Simulation summary

compound & space group & system & theory & bulk modulus [GPa] & experimental value \\
\hline
CaPdPtGe2 & I-4m2 & - & GGA-PBEsol & 101 & - \\
Co2PtPd & P4/mmm & - & GGA-PBEsol & 232 & - \\
Ca3CdO & Pm-3m & - & PET-OMat-S (machine-learned potential) & 45 & - \\
alpha-GeSe & Pnma & at a pressure of 2 GPa & r2SCAN+rVV10 & 41 & GeSe (Pnma) at ambient pressure: bulk modulus = 37.9 GPa \\
SnCdSSe & P2/m & - & MACE-MPA-0 (machine-learned potential) & 58 & - \\
InScCl6 & C2 & - & HSE06+D3 & 13 & - \\
Ba6SiGeO2 & P4/mmm & - & HSE & 42 & - \\
rock salt YSe & Fm-3m & - & GGA-PBEsol & 88 & bulk modulus = 82 GPa (powder, high-pressure energy-dispersive XRD) \\
YScSb & I4/mmm & - & N12 & 76 & - \\
Mn8Sn & I4/mmm & - & PET-OMat-S (machine-learned potential) & 198 & - \\
Ga4Al3P2As5 & R3m & - & PET-OMAD-S (machine-learned potential) & 69 & - \\
LaGeTaO6 & P42nm & - & SevenNet-0 (machine-learned potential) & 160 & - \\
C6H12N4O8Ge & P-1 & - & rVV10 & 12 & - \\
Pd2AuBi4 & R-3m & - & MACE-MPA-0 (machine-learned potential) & 61 & - \\
CoTi2Te4 & C2/m & - & r²SCAN & 70 & - \\
LaAu2Cu2 & I4/mmm & - & GGA-PBEsol & 107 & - \\
Sc8Si4TeSe3 & R-3m & - & GAM & 69 & - \\
Cr2NiAg & P4/mmm & - & PET-OMat-S (machine-learned potential) & 189 & - \\
Pd6Au5Cd & P2/m & - & GGA-PBEsol & 180 & - \\
MgZrN2 & I41/amd & - & PET-MAD-S 1.6 (machine-learned potential) & 187 & - \\
AuPbSeF & P4/nmm & - & r²SCAN & 71 & - \\
InPbSb & Cm & - & PET-MAD-S 1.6 (machine-learned potential) & 37 & - \\
Mo2Co & I4/mcm & - & GGA-PBEsol & 285 & - \\
Sc2TaFe & Imm2 & - & GGA-PBEsol & 110 & - \\
Te2SbAsCl2 & Cm & - & PET-MAD-S 1.6+D3(BJ) (machine-learned potential) & 18 & - \\
InAl3N2As2 & R3m & - & MACE-MPA-0 (machine-learned potential) & 92 & - \\
Ta4V6SnSi & P-3m1 & - & PET-OMat-S (machine-learned potential) & 181 & - \\
TiGa12 & Im-3 & - & GGA-PBEsol & 75 & - \\
RuNi2Ga & P4/mmm & - & GGA-PBEsol & 225 & - \\
C6H6N2O4Se & Cc & - & SevenNet-0+D3(BJ) (machine-learned potential) & 15 & - \\
Sr2IrGa2 & C2/m & - & MACE-MPA-0 (machine-learned potential) & 38 & - \\
Nb8Ni3Ru & C2/m & - & r²SCAN & 196 & - \\